Computed values

* ordered AcTe0.5Se0.5 (R-3m): r²SCAN+rVV10 volume 34.1 Å³ per atom
* Ir2OSc6 (P21/c): r2SCAN shear modulus 35 GPa, Young's modulus 94 GPa
* LaPtSi2 (Cmcm): r2SCAN volume 19.7 Å³ per atom
* B4Fe2V (Immm): r2SCAN mean ε2 of the transitions between bands from 800 to 2500 nm 41.3, mean absorption of a small sphere in water from 700 to 1350 nm 4.8 μm² per μm³, mean absorption of a small sphere in water from 400 to 700 nm 14.3 μm² per μm³
* dibarium trisilicate (101) (P21/c): r²SCAN+rVV10 (remark: perhaps lowered by a distortion) surface energy 1.13 J/m²
* NbO4Sr2 (I4/mmm): r2SCAN volume 14.6 Å³ per atom
* AlCu2S3 (Cc): HSE06 magnetic moment 0.17 μB per atom
* Cu3SSe2 (010) (Cmcm): r2SCAN surface energy 0.41 J/m²
* ilmenite sodium metabismuthate: r²SCAN's bands fitted to HSE06's (with spin-orbit coupling) band gap of the bands used, in HSE06 with spin-orbit coupling 2.70 eV
* AlCdCuS3 (C2221): TASK calculated excess of the least direct gap over the band gap in TASK 0.00 eV
* HfMoSi (Pnma): r²SCAN, for the best-conducting or the mean polarisation (remark: above a zero of ε1 at 1.13 eV that is too damped to count) energy of the lowest plasmon for the best-conducting or the mean polarisation 20.93 eV
* ordered CdSe0.5S0.5 (P3m1): r2SCAN density 5.16 g/cm³, energy above competing phases 8 meV/atom, cohesive energy 2.68 eV/atom
* CoNi7 (Fm-3m): r²SCAN, with independent particles film's extinction coefficient k at 193 nm 2.09, film's refractive index n at 193 nm 1.49
* O15SrV10 (Cmce): r²SCAN+U shear modulus 85 GPa, Young's modulus 219 GPa
* La2Te (R-3m): r2SCAN mean ε2 of the transitions between bands from 800 to 2500 nm 27.2, mean absorption of a small sphere in water from 700 to 1350 nm 7.4 μm² per μm³, mean absorption of a small sphere in water from 400 to 700 nm 24.6 μm² per μm³
* AlBiCdTe (R3m), temperature: 900, bands: hse06, carriers: electrons, doping: 19: strained cells' levels (r²SCAN, without spin-orbit coupling) electrons' deformation potential 6.2 eV
* Cd4S2SeTe (I-42m): AMSET without the carriers' screening of phonons (r²SCAN's bands fitted to HSE06's, with spin-orbit coupling) share of polar phonons in the pure crystal's scattering of electrons at 300 K 95 %, ratio of the best axis's peak power factor with electrons at 300 K by AMSET to the worst axis's at that doping 1.0, peak power factor with electrons at 300 K by AMSET along the best axis 2.6 μW/(cm K²), conductivity with 10¹⁹ electrons per cm³ at 300 K by AMSET 293 S/cm, mobility with 10¹⁹ electrons per cm³ at 300 K by AMSET 183 cm²/(V s)
* pyrochlore gadolinium zirconate: r²SCAN with the gap of HSE06, with independent particles film's extinction coefficient k at 248 nm 0.00, film's refractive index n at 248 nm 2.40
* CaZnO2 (Pnma): r2SCAN formation energy -2.39 eV per atom
* BaSbTe3 (P212121): HSE06 magnetic moment 0.00 μB per atom
* zabuyelite (Li2CO3) (C2/c): optB86b-vdW volume 9.8 Å³ per atom; vs measured: volume = 9.73 Å³/atom (diffraction)
* La4O4S3 (Amm2): HSE06 calculated least direct gap 3.40 eV, calculated band gap with spin-orbit coupling 3.40 eV
* LaMgB5O10 (P21/c): r2SCAN shear modulus 80 GPa, Young's modulus 204 GPa
* Nb2Co3Si (P63/mmc): r2SCAN (remark: the magnetic order is undecided) magnetic moment 0.00 μB per atom
* InIrO4 (P2/c): r2SCAN magnetic moment 0.00 μB per atom
* ordered Mg0.5Cd0.5Te (P-4m2): derived from AMSET without the carriers' screening of phonons (r²SCAN's bands fitted to HSE06's, with spin-orbit coupling), and from the phonons' Boltzmann equation (r²SCAN+rVV10) peak figure of merit with electrons at 600 K for the lattice scaled from 300 K 0.099
* ScPd3Sn (Pnma): r2SCAN shear modulus 32 GPa, Young's modulus 89 GPa
* olivine-type GeNaO4Tm (121): r2SCAN surface energy 1.19 J/m²
* manganomanganic oxide (I41/amd): HSE06 calculated band gap 2.79 eV
* B3Mo5 (I4/mcm): r2SCAN shear modulus 179 GPa, Young's modulus 450 GPa
* Hg3S2Se (Cc): r2SCAN formation energy -0.22 eV per atom
* HgLiO4P (P-421m): r2SCAN density 5.86 g/cm³, energy above competing phases -5 meV/atom, cohesive energy 4.34 eV/atom